Simulation summary

* AlHf3Ru4 in R-3m, no. 166: HSE volume 16 Å³ per atom
* MnPtY in Pmma, no. 51: GGA-PBEsol (remark: not the ground state) volume 19 Å³ per atom
* AlCu3Pt4 in I4/mmm, no. 139: EAM (force field) (remark: doubtful: it relaxed to a cell whose proportions differ from the given one's by over 8%) volume 13 Å³ per atom
* B4NP2Sb in P3m1, no. 156: GGA-PBEsol volume 12 Å³ per atom
* AgNi3SbSn2 in Cm, no. 8, (100)-plane biaxial strain: +3%: r2SCAN+rVV10 volume 17 Å³ per atom
* AuCoCuIn3 in P-3m1, no. 164: r²SCAN volume 19 Å³ per atom
* Ga2Pu in P6/mmm, no. 191: GGA-PBEsol volume 19 Å³ per atom
* alpha-hexaboron monoxide: MACE-MPA-0 (machine-learned potential) volume 7 Å³ per atom [expt.: volume 7.34 Å³/atom (diffraction)]
* HgMn3S2Se2 in R3m, no. 160: GGA-PBEsol volume 24 Å³ per atom
* Fe2Mn3Pt in P-3m1, no. 164, (0001)-plane biaxial strain: -3.6%: PET-OMat-S (machine-learned potential) volume 12 Å³ per atom
* GeO8SrV2 in P-3, no. 147: PET-MAD-S 1.6+D3(BJ) (machine-learned potential) volume 13 Å³ per atom
* CoIn in Pm-3m, no. 221: SevenNet-0 (machine-learned potential) volume 15 Å³ per atom
* PbSeSnTe in Pmm2, no. 25, ε_[100] = -0.5%, uniaxial: MS-B86bl volume 31 Å³ per atom
* Al3B3N5Sb in Cm, no. 8: r2SCAN+D3(BJ) volume 15 Å³ per atom
* CCuNO in P21/m, no. 11, (001)-plane biaxial strain: -1.5%: r2SCAN+D3(BJ) volume 13 Å³ per atom
* CsTe5TiU in Pmma, no. 51, (001)-plane biaxial strain: +2.4%: SevenNet-l3i5 (machine-learned potential) volume 36 Å³ per atom